At the HSE06 level, Li2HfTeO6 (space group R3) shows a calculated smallest direct band-gap energy Eg,dir of 5.49 eV, a calculated SOC-corrected band gap of 5.11 eV and a calculated minimum direct band gap with spin-orbit coupling of 5.50 eV. When it is measured, the band gap is 3.98 eV (powder).
At the HSE06 level, RbNaPb2As2 (space group P3m1) shows a calculated smallest direct band-gap energy Eg,dir of 0.78 eV, a calculated SOC-corrected band gap of 0.31 eV and a calculated minimum direct band gap with spin-orbit coupling of 0.39 eV.
According to HSE06, GaOF (space group Pmmn) has a calculated smallest direct band-gap energy Eg,dir of 5.08 eV and a calculated SOC-corrected band gap of 5.08 eV.
According to r²SCAN, TcAlSrO5 (space group C2/c) has a calculated smallest direct band-gap energy Eg,dir of 0.10 eV.
At the HSE06 level, Be2PbBaF8 (space group C2/m) shows a calculated smallest direct band-gap energy Eg,dir of 7.07 eV, a calculated SOC-corrected band gap of 6.46 eV and a calculated minimum direct band gap with spin-orbit coupling of 6.46 eV.
According to HSE06, Tl2KCs3Br6 (space group C2/m) has a calculated smallest direct band-gap energy Eg,dir of 4.42 eV, a calculated SOC-corrected band gap of 4.18 eV and a calculated minimum direct band gap with spin-orbit coupling of 4.20 eV.
At the r2SCAN+U level, Sr2YCu3O6 (space group P4/mmm) shows a calculated smallest direct band-gap energy Eg,dir of 1.72 eV.
At the GW (G0W0 from r2SCAN) level, Ru2SrO6 (space group P-31m) shows a calculated smallest direct band-gap energy Eg,dir of 1.75 eV, a renormalisation factor Z at the valence-band maximum of 0.69 and a Z_CBM of 0.68. As measured, it has a band gap of 0.4 eV (single crystal, 10 K, Ru L3 RIXS).
At the HSE06 level, GaAg2YS4 (space group P1) shows a calculated smallest direct band-gap energy Eg,dir of 1.76 eV and a calculated SOC-corrected band gap of 1.76 eV.
At the HSE06 level, Ba2OS (space group Pnma) shows a calculated smallest direct band-gap energy Eg,dir of 3.29 eV and a calculated SOC-corrected band gap of 3.28 eV.
At the HSE06 level, C12H14CoF2N2O8 (space group C2/m) shows a calculated smallest direct band-gap energy Eg,dir of 3.88 eV.
According to HSE06, C8H3Cl2FN2 (space group P21/c) has a calculated smallest direct band-gap energy Eg,dir of 3.68 eV and a calculated SOC-corrected band gap of 3.68 eV.